SrS2 (I4/mcm) by DFT (r2SCAN) => calculated band gap 1.67 eV; vs measured: SrS2 (C2/c): band gap = 2.47 eV (nanostructure, diffuse reflectance)
ordered Zr2.5Ti0.5O (Pmm2) by DFT (PBEsol) => volume 16.5 Å³/atom
Ni2F5 (C2221) by r2SCAN+U => net magnetic moment 0.00 μB/atom
TiGaGe (I41/amd), without spin polarization by DFT (r2SCAN) => formation energy -0.45 eV/atom